Calculated properties

## Cs2AuCdO [P21/m], (010) surface, 4.9 Å film
HSEsol results
remark: doubtful: this k-mesh is coarse for a metal
E_vac − E_VBM: 3.02 eV

## rutile O₂Ru
MACE-MPA-0 (machine-learned potential) results
E_form: -1.17 eV per atom
experimental value: formation enthalpy = -305 kJ/mol (tetragonal, 298 K)

## CdK₂S₄Sn [C2, monoclinic]
PBEsol results
E_form: -0.87 eV per atom

## O₁₂TaY₆ [R3̄, rhombohedral]
LDA results
remark: doubtful: it includes the strain energy of another functional's geometry
E_form: -3.76 eV per atom

## rock-salt CTa [Fm3̄m, cubic], Al dopant on a Ta site, 1 in 16
PBEsol results
N(E) within ~0.4 eV of EF: 0.321 states/eV per atom

## CdMg₂S₂Se [Cmc2₁, orthorhombic], (010)-oriented surface, 10.7 Å film
PBEsol results
computed minimum direct band gap: 2.346 eV

## BC₁₁Mo₄Si₄Ta₄ [P3m1, trigonal]
HSE12s results
N(E) within ~0.4 eV of EF: 0.327 states/eV per atom

## CdSSe₂Zn₂ [I4̄m2, tetragonal], (100)-oriented surface, 10.0 Å film
HSE06 results
computed band-gap energy: 2.48 eV

## IrTi₃ [Fm3̄m, cubic], (110)-oriented surface, 11.0 Å film
r2SCAN+SOC results
surface energy: 2.15 J m-2

## hexagonal Si₂V, (112̄0)-oriented surface, 5.3 Å film
PBEsol results
electron work function: 4.38 eV
experimental value: Si2V (P6222): work function = 3.2 eV (298 K)

## cinnabar-type HgSe, B dopant on a Hg site, 8.33% B
rVV10 results
computed HOMO-LUMO gap: 0.000 eV

## CdI2-type NiO₂
evGW0@r2SCAN results
computed largest Eg near the Fermi energy: 2.410 eV
computed HOMO-LUMO gap: 2.410 eV

## monoclinic AlNbO4 [C2/m]
PBEsol results
volume: 11.8 Å3/atom

## AuPd₂Zr₂ [Cmcm, orthorhombic], (001)-oriented surface, 7.3 Å film
r2SCAN results
surface energy: 1.51 J m-2

## LiNiH3 [Pm-3m], O substituting for H, 1 in 24
LDA results
N(E) within ~0.4 eV of EF: 0.160 states/eV per atom

## Ba₃O₉Sc₂Zr [P3̄m1, trigonal]
LDA results
N(E) within ~0.4 eV of EF: 0.813 states/eV per atom

## Sr2MnO3F [P4/nmm]
MACE-MPA-0 (machine-learned potential) results
remark: not the ground state
K0: 92 GPa

## Cd5SeTe4 [I-4m2], (100) surface, 6.8 Å film
PBEsol results
surface energy: 0.30 J m-2

## ZrRuSi [P21/m]
r2SCAN+rVV10 results
volume: 16.0 Å3/atom
experimental value: ZrRuSi (P-62m): volume = 15.78 Å³/atom (diffraction)

## Ge₂SiSn [Amm2, orthorhombic]
HSE12 results
computed largest Eg near the Fermi energy: 0.719 eV
computed HOMO-LUMO gap: 0.719 eV

## AsLi₃SSe₃ [Cm, monoclinic]
PBEsol results
volume: 22.4 Å3/atom

## CuNi₃Sb₄Sr₂ [C222, orthorhombic], Pt dopant on a Ni site (5-fold site), 1 in 9
MS1 results
N(E) within ~0.4 eV of EF: 0.459 states/eV per atom

## Ag₃Au₃Mg₂ [Immm, orthorhombic], (010)-oriented surface, 9.6 Å film
PET-OMat-S (machine-learned potential) results
surface energy: 0.68 J m-2

## Al₂In₂N₃P [Pm, monoclinic], neutral In antisite on the Al site (site 2 of 4), 32-atom cell, from the pure elements
LDA results
remark: doubtful: it includes the strain energy of another functional's geometry
formation enthalpy: 2.68 eV